Calculations on Cd2Zn (I4/mmm) with DFT-LDA yield a density of states within about 0.2 eV of the Fermi level of 0.333 states/eV per atom and a mean Fermi velocity of 13.12 10⁵ m/s. With DFT (PBE), we obtain for CSi3 (P3m1) (-1.2% uniaxial strain along [0001]) a density of states within about 0.2 eV of the Fermi level of 0.200 states/eV per atom, a mean Fermi velocity of 4.597 10⁵ m/s and a uniaxial stress, positive in tension of -3.270 GPa. With SCAN, we obtain for RbLaTi2S6 (P4/mmm) a density of states within about 0.2 eV of the Fermi level of 0.127 states/eV per atom. Calculations on TiPt2Se6 (P-3m1) (-1.2% uniaxial deformation along [1-100]) with PBE+D3(BJ) yield a density of states within about 0.2 eV of the Fermi level of 0.274 states/eV per atom, an energy relative to the unstrained cell of 1.069 meV/atom and a uniaxial stress, positive in tension of -1.386 GPa. Calculations on Cu7Co (Pmmm) (constrained to the Fe7Co lattice) with vdW-DF-C09 yield a density of states within about 0.2 eV of the Fermi level of 0.560 states/eV per atom, a spin polarisation near the Fermi level of -41.70 % and a largest spin moment on one atom of 1.350 μB. With LAK, we obtain for NbWO4 (Cmmm) (+1.5% uniaxial deformation along [100]) a density of states within about 0.2 eV of the Fermi level of 0.465 states/eV per atom. With r2SCAN meta-GGA, we obtain for SiSn (Fm-3m) a density of states within about 0.2 eV of the Fermi level of 0.511 states/eV per atom and a mean Fermi velocity of 13.06 10⁵ m/s. Calculations on 1T'-TaTe2 (C2/m) (-1.5% biaxial strain in the (001) plane, other dimensions held) with r2SCAN+D3(BJ) yield a density of states within about 0.2 eV of the Fermi level of 0.335 states/eV per atom, an energy relative to the unstrained cell of 4.238 meV/atom and a mean in-plane stress, positive in tension of -1.776 GPa. Calculations on FeB-type YNi (Pnma) (+2.25% biaxial strain in the (100) plane, other dimensions held) with DFT (PBEsol) yield a density of states within about 0.2 eV of the Fermi level of 0.771 states/eV per atom, an energy relative to the unstrained cell of 11.05 meV/atom and a mean in-plane stress, positive in tension of 3.978 GPa. With LAK, we obtain for PdAuBi8 (C222) (-2.25% uniaxial deformation along [010]) a density of states within about 0.2 eV of the Fermi level of 0.558 states/eV per atom. With optB86b-vdW, we obtain for HfZr3Si2Ge2 (Pm) a density of states within about 0.2 eV of the Fermi level of 0.227 states/eV per atom. With DFT-LDA, we obtain for L11 PtPd a density of states within about 0.2 eV of the Fermi level of 1.961 states/eV per atom and a mean Fermi velocity of 3.304 10⁵ m/s. With r2SCAN+rVV10, we obtain for ordered PdGe0.5Si0.5 (P21) (constrained to the Ni2GeSi lattice) a density of states within about 0.2 eV of the Fermi level of 0.240 states/eV per atom. With DFT (PBE), we obtain for Pt3Pb2TeS (R3m) (-1.5% (0001) biaxial strain) a density of states within about 0.2 eV of the Fermi level of 0.293 states/eV per atom, an energy relative to the unstrained cell of 1.341 meV/atom and a mean in-plane stress, positive in tension of -0.590 GPa. With DFT (PBEsol), we obtain for Fe2Co5Ni3 (P3m1) a density of states within about 0.2 eV of the Fermi level of 1.186 states/eV per atom, a spin polarisation near the Fermi level of -54.19 % and a largest spin moment on one atom of 2.127 μB. Calculations on Ta2WS6 (Cm) (-1% (001) biaxial strain) with PBE+D3(BJ) yield a density of states within about 0.2 eV of the Fermi level of 0.534 states/eV per atom, an energy relative to the unstrained cell of 3.292 meV/atom and a mean in-plane stress, positive in tension of -2.827 GPa. Calculations on Si2CGe (Pmm2) (+4.5% [100]/[001] shear strain) with DFT (PBE) yield a density of states within about 0.2 eV of the Fermi level of 0.142 states/eV per atom, an energy relative to the unstrained cell of 9.679 meV/atom and a shear stress of 4.294 GPa. With DFT (PBE), we obtain for ordered In0.5Al0.5Bi (Pmmm) (+3.6% [001]/[100] shear strain) a density of states within about 0.2 eV of the Fermi level of 0.453 states/eV per atom, a mean Fermi velocity of 9.560 10⁵ m/s, an energy relative to the unstrained cell of 1.803 meV/atom and a shear stress of 0.538 GPa. With r2SCAN+D3(BJ), we obtain for Ba2N (dibarium nitride) (R-3m) a density of states within about 0.2 eV of the Fermi level of 0.530 states/eV per atom and a mean Fermi velocity of 3.090 10⁵ m/s. Calculations on InGaNSb (Pmc21) (-2% uniaxial strain along [001]) with DFT-LDA yield a density of states within about 0.2 eV of the Fermi level of 0.123 states/eV per atom, an energy relative to the unstrained cell of 3.118 meV/atom and a uniaxial stress, positive in tension of -2.394 GPa. With SCAN, we obtain for TiNbO4 (P-4m2) a density of states within about 0.2 eV of the Fermi level of 0.588 states/eV per atom, a spin polarisation near the Fermi level of 98.09 % and a largest spin moment on one atom of 0.517 μB. Calculations on AuCuZn2 (Fm-3m) (constrained to the AuAgZn2 lattice) with DFT (PBE) yield a density of states within about 0.2 eV of the Fermi level of 0.262 states/eV per atom, a mean Fermi velocity of 13.33 10⁵ m/s, an elastic constant C11 of 67.43 GPa, an elastic constant C12 of 70.72 GPa and an elastic constant C44 of 36.23 GPa. With DFT (PBEsol), we obtain for EuMnCoAs2 (I-4m2) (-1.2% uniaxial deformation along [110]) (remark: doubtful) a density of states within about 0.2 eV of the Fermi level of 0.885 states/eV per atom and a spin polarisation near the Fermi level of 34.10 %. With r2SCAN+rVV10, we obtain for ordered PtGe0.5Si0.5 (P21/m) a density of states within about 0.2 eV of the Fermi level of 0.224 states/eV per atom. Calculations on Li3Hf2Ir3B (R3m) with TPSS yield a density of states within about 0.2 eV of the Fermi level of 0.644 states/eV per atom. With DFT (PBEsol), we obtain for CoRu2Si6 (P-3m1) a density of states within about 0.2 eV of the Fermi level of 0.419 states/eV per atom. Calculations on WIrAl3 (I4mm) with rev-vdW-DF2 yield a density of states within about 0.2 eV of the Fermi level of 0.708 states/eV per atom. With DFT (PBE), we obtain for BaLu2Zr (P-6m2) a density of states within about 0.2 eV of the Fermi level of 1.183 states/eV per atom and a mean Fermi velocity of 2.580 10⁵ m/s. With r2SCAN meta-GGA, we obtain for ordered Hf0.25Zr0.75N (Cmmm) a density of states within about 0.2 eV of the Fermi level of 0.317 states/eV per atom. With DFT (PBEsol), we obtain for B1 yttrium monosulfide a density of states within about 0.2 eV of the Fermi level of 0.442 states/eV per atom, a mean Fermi velocity of 8.966 10⁵ m/s, a shear modulus (Hill average) of 48.04 GPa, a Young's modulus (Hill average) of 125.0 GPa, an elastic constant C11 of 259.6 GPa and an elastic constant C12 of 27.45 GPa. Experiment gives it a shear modulus of 48.9 GPa (from the elastic constants, on a single crystal), a Young's modulus of 125.5 GPa (single crystal, isotropic average of ultrasonic single-crystal elastic constants), a C11 of 250 GPa and a C12 of 20 GPa. Calculations on Si5C3 (Pm) (pressure: 3 GPa) with DFT-LDA yield a density of states within about 0.2 eV of the Fermi level of 0.237 states/eV per atom. Calculations on SrLuAl4Ge4 (P2/m) (+0.8% (001) biaxial strain) with WC yield a density of states within about 0.2 eV of the Fermi level of 0.216 states/eV per atom.